Calculations on tetragonal Sn4LiNaCl10 (I422) (at a pressure of 2 GPa) with r²SCAN yield a change in volume of -8.743 %.

Calculations on monoclinic Mg6S4SeTe (Cm) with GGA-PBEsol yield a formation energy of -1.26 eV/atom.

Calculations on tetragonal GaAu2Mg2 (P4/mbm) with r²SCAN yield a density of states within about 0.2 eV of the Fermi level of 0.302 states/eV per atom and an energy relative to the Immm structure of 7.36 meV/atom.

With PET-MAD-S 1.6 (machine-learned potential), we obtain for trigonal TiZr3Sb2As2 (P-3m1) (P3m1 ordering, 5% unlike pairs) (remark: doubtful: a label or description may not fit the structure that was computed) a formation energy of -1.06 eV/atom.

Calculations on InAl5As4Sb2 (P3m1) with HSE (remark: doubtful: it includes the strain energy of another functional's geometry) yield a formation energy of -0.43 eV/atom.

With GGA-PBEsol, we obtain for hexagonal UAg2F6 (P-62m) a density of 7.670 g/cm³, a mean distance to the nearest neighbour of 2.320 Å, a lattice constant a of 6.212 Å, a lattice constant c of 3.678 Å and a mean distance from the Ag site to its 6 nearest neighbours of 2.565 Å.

Calculations on cubic CdNiMg2 (Fm-3m) with DFT-LDA yield a volume of 15.9 Å³/atom.

Calculations on VPd6In (P4/mmm) (at 10 GPa) with r²SCAN yield a net magnetic moment of 0.14 μB/atom.

Calculations on Cd2MgSSe2 (P-3m1) with GGA-PBEsol yield a hole mass (harmonic mean over directions) of 0.401 m_e, a shear modulus (Hill average) of 37.54 GPa, a Young's modulus (Hill average) of 96.18 GPa, an elastic constant C11 of 123.0 GPa and an elastic constant C12 of 46.47 GPa.

Calculations on CrAu2Ni (I-4m2) (-3.6% uniaxial strain along [110]) with GGA-PBEsol (remark: doubtful) yield an energy relative to the unstrained cell of 14.99 meV/atom.

Calculations on RuSi3O8 (Immm) with GGA-PBEsol yield a density of states within about 0.4 eV of the Fermi level of 0.192 states/eV per atom, a spin polarisation near the Fermi level of -31.21 % and a largest spin moment on one atom of 0.885 μB.

Calculations on tetragonal In3Co (P42/mnm) (uniaxially strained by +1.5% along [110]) with GGA-PBEsol yield an energy relative to the unstrained cell of 1.729 meV/atom and a uniaxial stress, positive in tension of 1.870 GPa.

With r²SCAN, we obtain for rhombohedral Al2PAs (R-3m) a calculated band gap of 0.59 eV.

Calculations on tetragonal Ni6CoSb (P4/mmm) ((110) biaxial strain, ε = +1%) with GAM yield a density of states within about 0.2 eV of the Fermi level of 1.294 states/eV per atom, a spin polarisation near the Fermi level of -74.87 % and a largest spin moment on one atom of 2.065 μB.

With HSE, we obtain for tetragonal CaC4O4 (I41/amd) (uniaxially strained by +0.8% along [100]) a calculated smallest direct gap of 5.581 eV, an energy relative to the unstrained cell of 0.162 meV/atom and a uniaxial stress, positive in tension of 0.773 GPa.

With r²SCAN, we obtain for trigonal Al2CrHf3C2 (P3m1) (remark: doubtful: a missing or small moment may come from starting with too little spin, or none) a formation energy of -0.55 eV/atom.

With HSE, we obtain for monoclinic ZrPbO3 (P21/m) (uniaxially strained by -2.4% along [010]) a calculated smallest direct gap of 4.096 eV, an energy relative to the unstrained cell of 4.094 meV/atom and a uniaxial stress, positive in tension of -3.711 GPa.

With r²SCAN, we obtain for Ag7Ni3 (C2/m) a volume of 15.3 Å³/atom.

Calculations on tetragonal Mg3AuRh4 (I4/mmm) with r²SCAN yield a calculated band gap of 0.00 eV.

With PET-OMAD-S (machine-learned potential), we obtain for Ag3Pd2Sn (C2) (at 2.5 GPa) a volume of 16.3 Å³/atom.

With GFN1-xTB (tight binding), we obtain for rhombohedral B7N3As2Sb2 (R3m) a volume of 11.2 Å³/atom.

With GGA-PBEsol, we obtain for orthorhombic Al4Cu3CoTa4 (Amm2) (at a pressure of 20 GPa) a density of states within about 0.4 eV of the Fermi level of 0.686 states/eV per atom.

With DFT-LDA, we obtain for monoclinic GaInSbAs (Pm) a calculated band gap of 0.00 eV.

Calculations on tetragonal NbZr4C4 (I4/m) with GGA-PBEsol yield a bulk modulus of 204 GPa.

With GGA-PBEsol, we obtain for orthorhombic Al2ZrN (Cmmm) an elastic Debye temperature of 518.9 K.

With GGA-PBEsol, we obtain for trigonal Zr6N (P-31m) (uniaxially strained by +1% along [11-20]) a calculated band gap of 0.00 eV.

Calculations on a two-dimensional structure of PbFI (εyy = +2%, other strain components zero, y in-plane and ⊥ shortest lattice vector) with GGA-PBEsol yield an energy relative to the unstrained cell of 1.388 meV/atom and a uniaxial stress, positive in tension of 0.907 N/m.

With GGA-PBEsol, we obtain for FeCu3C6N6 (P-31m) (remark: doubtful) a lattice constant a of 6.533 Å and a lattice constant c of 6.955 Å.

With HSE, we obtain for tetragonal FeSi5 (I4/mcm) a volume of 12.8 Å³/atom.

Measurements on PdTe (P63/mmc) find a volume of 21.17 Å³/atom (diffraction). With GGA-PBEsol, we obtain for PdTe (Fm-3m) a volume of 20.9 Å³/atom.

Calculations on Ni2GaS3 (Cc) with r²SCAN yield a formation energy of -0.55 eV/atom.

With HSE, we obtain for triclinic SnGe2C3Si2 (P1) a longest distance from Si to its first shell of neighbours of 1.973 Å.